DFT results

sphalerite zinc selenide, (001) in-plane biaxial strain of -2% by GGA-PBE -> theoretical smallest direct gap 1.154 eV; vs expt.: unstrained ZnSe (cubic, F-43m): band gap = 2.8 eV
GaAl2N3 in #139, (100) in-plane biaxial strain of -0.75% by GGA-PBEsol -> theoretical smallest direct gap 3.420 eV; vs expt.: GaAl2N3 (alloy, P63mc): band gap = 4.87 eV (film, optical transmittance and reflectance)
rocksalt calcium sulfide in #225, (111) in-plane biaxial strain of +1.6%, no out-of-plane cell relaxation by HSE06 -> theoretical smallest direct gap 4.306 eV; vs expt.: unstrained CaS (Fm-3m): smallest direct gap = 5.3 eV
KYS2 in #166 by r²SCAN -> theoretical smallest direct gap 3.466 eV
β-sodium azide, (0001) in-plane biaxial strain of -1.6% by LDA -> theoretical smallest direct gap 4.256 eV
rocksalt strontium sulfide in #225, (111) in-plane biaxial strain of +4.5%, no out-of-plane cell relaxation by HSE06@PBE -> theoretical smallest direct gap 4.056 eV; vs expt.: unstrained SrS (NaCl type, Fm-3m): smallest direct gap = 4.83 eV (single crystal, 2 K, direct gap at X point)
ZrGeC2 in #156, fixed ZrSiC2 cell by HSE06 -> theoretical smallest direct gap 1.890 eV
zinc-blende GaAs in F-43m by HSE06@PBE -> theoretical smallest direct gap 1.128 eV; vs expt.: band gap = 1.35 eV (direct)
BaAlGeH in #156 by r²SCAN -> theoretical smallest direct gap 1.426 eV
cadmium metaarsenate in #162, at 3 GPa by GLLB-SC -> theoretical smallest direct gap 4.487 eV
alpha-lithium oxide, at 2.5 GPa by PBE0@PBE -> theoretical smallest direct gap 8.016 eV
wurtzite Si0.5Ge0.5 in #186 by HSE06@PBE -> theoretical smallest direct gap 1.073 eV